{"compound": "hexagonal Zn₃Si", "space_group": "P6₃/mmc", "system": "on the lattice of Cu3Si", "method": "r2SCAN", "computed band-gap energy [eV]": 0.00}
{"compound": "tetragonal ordered AlP₀.₅Sb₀.₅", "space_group": "P-4m2", "system": "+1% biaxial strain in the (110) plane", "method": "B3LYP", "computed band-gap energy [eV]": 1.86}
{"compound": "tetragonal AlB₂P₂As", "space_group": "I-4m2", "system": "+1% biaxial strain in the (001) plane", "method": "evGW0@r²SCAN", "computed band-gap energy [eV]": 1.59}
{"compound": "triclinic Na₂BeGeSe₃S", "space_group": "P1", "system": "+1.5% biaxial strain in the (001) plane", "method": "PBEsol", "computed band-gap energy [eV]": 2.09}
{"compound": "MgInAlO4", "space_group": "R3m", "system": "+2% uniaxial strain along [0001]", "method": "r²SCAN50", "computed band-gap energy [eV]": 7.63}
{"compound": "rhombohedral ordered Ga₀.₇₅Al₀.₂₅P₀.₅As₀.₅", "space_group": "R3m", "method": "HSE06", "computed band-gap energy [eV]": 1.95}
{"compound": "tetragonal ordered Cs₀.₅Rb₀.₅Br", "space_group": "P4/mmm", "system": "on the lattice of CsRbCl2", "method": "HSE06", "computed band-gap energy [eV]": 6.05}
{"compound": "Ti2AlC MAX phase", "space_group": "P63/mmc", "method": "HISS+SOC", "computed band-gap energy [eV]": 0.00, "measured": "band gap = 0 eV (MAX phase, a metal, no gap)"}
{"compound": "trigonal Pt₉CdIn₂", "space_group": "P-3m1", "method": "HSEsol+SOC", "computed band-gap energy [eV]": 0.00}
{"compound": "rhombohedral ordered PbGeSe₀.₅Te₁.₅", "space_group": "R-3m", "method": "LDA", "remark": "doubtful: the gap is so narrow that the bands may be crossed or inverted", "computed band-gap energy [eV]": 0.07}
{"compound": "rhombohedral Ta₂CoAl₃", "space_group": "R-3m", "system": "at 10 GPa", "method": "r2SCAN", "computed band-gap energy [eV]": 0.00}
{"compound": "PdPtTe2O6", "space_group": "P-1", "method": "HSE06", "computed band-gap energy [eV]": 2.01}
{"compound": "cubic ordered Ga₀.₂₅Al₀.₇₅N", "space_group": "P-43m", "system": "at 10 GPa", "method": "HSE06", "computed band-gap energy [eV]": 4.71, "measured": "Ga0.25Al0.75N (alloy, wurtzite, P63mc): band gap = 5.25 eV (film, 300 K, deep-UV photoluminescence)"}
{"compound": "rhombohedral ordered In₁.₅Al₂.₅P₃Bi", "space_group": "R3m", "method": "HSE06", "computed band-gap energy [eV]": 0.00}
{"compound": "cubic BaF₂", "method": "r²SCAN+SOC", "computed band-gap energy [eV]": 7.40, "measured": "band gap = 10.5 eV"}
{"compound": "trigonal Ge₃Si₂C", "space_group": "P3m1", "system": "-0.5% biaxial strain in the (10-10) plane", "method": "HSE06", "computed band-gap energy [eV]": 0.00}
{"compound": "orthorhombic Al₄NP₂As", "space_group": "Pmm2", "system": "+1% uniaxial strain along [001]", "method": "HLE17", "computed band-gap energy [eV]": 1.39}
{"compound": "Ti3MoSi2", "space_group": "P4/mmm", "method": "HISS", "computed band-gap energy [eV]": 0.00}
{"compound": "NbSbP2O10", "space_group": "P4mm", "system": "+1.6% biaxial strain in the (001) plane, other dimensions held", "method": "HSE06", "computed band-gap energy [eV]": 2.87}
{"compound": "trigonal Al₂BP₂As", "space_group": "P3m1", "system": "-1.5% biaxial strain in the (10-10) plane", "method": "HSEsol", "computed band-gap energy [eV]": 1.54}
{"compound": "tetragonal Sc₄Zr₂ZnGaC₂", "space_group": "I4/mmm", "method": "HSE03", "computed band-gap energy [eV]": 0.00}
{"compound": "trigonal Mg₂Hf₄CN", "space_group": "P-3m1", "system": "on the lattice of Mg2Ti4CN", "method": "HSE12s", "computed band-gap energy [eV]": 0.00}
{"compound": "orthorhombic Al₄CO₄", "space_group": "Cmc2₁", "system": "-2% uniaxial strain along [010]", "method": "DD-RSH-CAM", "computed band-gap energy [eV]": 6.64}
{"compound": "cubic VRe", "space_group": "Pm-3m", "method": "HSE06", "computed band-gap energy [eV]": 0.00}
{"compound": "monoclinic PbZrO₃", "space_group": "Cm", "method": "RS-DDH", "computed band-gap energy [eV]": 3.87}
{"compound": "tetragonal ScAl₅N₆", "space_group": "P-4m2", "method": "DD-RSH-CAM", "computed band-gap energy [eV]": 4.63}
{"compound": "wurtzite AlAs", "space_group": "P6₃mc", "system": "at 2 GPa", "method": "HSE06", "computed band-gap energy [eV]": 2.42, "measured": "AlAs (zincblende, F-43m) at ambient pressure: band gap = 2.13 eV (300 K)"}
{"compound": "tetragonal Li₂TlI₃", "space_group": "P-4m2", "system": "at 2 GPa", "method": "SCAN", "computed band-gap energy [eV]": 2.97}
{"compound": "rhombohedral Ag₂TiCl₆", "space_group": "R-3", "system": "on the lattice of Ag2ZrCl6", "method": "PBEsol+DMFT", "computed band-gap energy [eV]": 1.42}
{"compound": "trigonal ordered MgSe₀.₅Te₀.₅", "space_group": "P3m1", "system": "at 4.5 GPa", "method": "BLYP", "computed band-gap energy [eV]": 2.09}
{"compound": "Ir4Mg3In5", "space_group": "P-43m", "method": "HISS", "computed band-gap energy [eV]": 0.00}
{"compound": "tetragonal NbMo₄Pt₂Ru", "space_group": "P-4m2", "method": "HSE06", "computed band-gap energy [eV]": 0.00}